DFT results

[MACE-MPA-0 (machine-learned potential)] As2HfLa [R-3m, no. 166]: Hill shear modulus = 55.86 GPa, Hill-averaged Young's modulus = 138.7 GPa, elastic stiffness coefficient c11 = 155.7 GPa, elastic stiffness coefficient c12 = 44.99 GPa, elastic stiffness coefficient c13 = 64.14 GPa, elastic stiffness coefficient c33 = 148.1 GPa
[DFT (r2SCAN)] CsAgZnTe2 [I-4m2] (remark: without LO-TO splitting): ω_max(Γ) = 154 cm^-1
[SCAN+rVV10] CdMgSe7Zn5 [R3m, no. 160] (remark: doubtful: it includes the strain energy of another functional's geometry): ΔHf = -0.8 eV atom⁻¹
[DD-RSH-CAM] As4BeGe2Zn [I-4, no. 82], +2.25% [100]/[001] shear strain: computed band-gap energy = 1.2 eV
[LDA (VWN)] BN [Fmm2], +3% shear strain between [100] and [010]: computed smallest direct gap = 4.386 eV [lab value: BN (hexagonal (h-BN), P63/mmc): smallest direct gap 6.45 eV (film, doped, 300 K, photocurrent excitation spectroscopy)]
[hybrid DFT (HSE06)] Al2GaIn3N6 [P3m1, no. 156]: wavenumber of the lowest-lying optical phonon at the Brillouin zone centre (negative if imaginary) = 57.24 cm^-1
[SCAN+rVV10] AgInSe3Zr [P2_1/m, no. 11]: computed band-gap energy = 0.6 eV
[PBEsol+DMFT] MnIrCoSi [F-43m], at 12 GPa: computed band-gap energy = 0.0 eV
[N12-SX] O6SeTe [R-3, no. 148], uniaxial strain ε = +2.4% along [0001]: computed smallest direct gap = 2.486 eV
[SCAN+rVV10] SiGe [P-6m2], +1.2% shear strain between [0001] and [11-20]: energy relative to the unstrained structure = 0.392 meV atom⁻¹, shear stress τ = 0.632 GPa
[SevenNet-0 (machine-learned potential)] Al3Ir [Pm-3n, no. 223]: ΔHf = -0.6 eV atom⁻¹
[DFT (LDA)] CuGe3Sr [I4mm, no. 107]: N(E) within ~0.2 eV of EF = 0.224 states/eV per atom
[revTPSS] MgHf2C [P63/mmc]: N(E) within ~0.2 eV of EF = 0.669 states/eV per atom
[DFT (PBEsol)] MgSiAs2 [Cm] (remark: without LO-TO splitting): ω_max(Γ) = 420 cm^-1
[hybrid DFT (HSE06)] AlTaW4 [Cmmm]: N(E) within ~0.2 eV of EF = 0.462 states/eV per atom, Hill shear modulus = 112.0 GPa, Hill-averaged Young's modulus = 292.7 GPa, Poisson's ratio νH in the Hill approximation = 0.307, longitudinal acoustic velocity (polycrystalline average) = 4.978 km s⁻¹, polycrystalline transverse sound velocity = 2.627 km s⁻¹
[hybrid DFT (HSE06)] BaBi2O2SrTe3 [Cm, no. 8], in the unit cell of BaSrBi2O2Se3: computed band-gap energy = 1.2 eV
[hybrid DFT (HSE06)] In2AlGaS4 [I-42m]: ΔHf = -0.8 eV atom⁻¹
[LAK] rock salt HfN [Fm-3m, no. 225], +1.8% [110]/[001] shear strain: computed band-gap energy = 0.0 eV [lab value: unstrained HfN (Fm-3m): band gap 0 eV (a metal, no gap)]
[r2SCAN+D3(BJ)-ATM] K6OTe2 [Fm-3m, no. 225] (remark: without LO-TO splitting): ω_max(Γ) = 343 cm^-1
[DFT (PBEsol)] RhPdCuAl [F-43m], at 3 GPa: wavenumber of the lowest-lying optical phonon at the Brillouin zone centre (negative if imaginary) = 183.7 cm^-1
[DFT (PBEsol)] F6PbZn [R-3, no. 148]: atomic volume = 11 Å3/atom
[DFT (r2SCAN)] InNb3 [P4/mmm, no. 123]: lattice constant a = 3.433 Å, lattice constant c = 6.397 Å, crystal density = 8.667 g/cm^3, average nearest-neighbour interatomic distance = 2.872 Å, smallest separation between any indium atom and another atom = 2.983 Å
[hybrid DFT (HSE06)] C3Hf2Ti [I4/mmm, no. 139]: atomic volume = 12 Å3/atom
[hybrid DFT (HSE06)] NiCuAl [Cmcm]: compression modulus = 154 GPa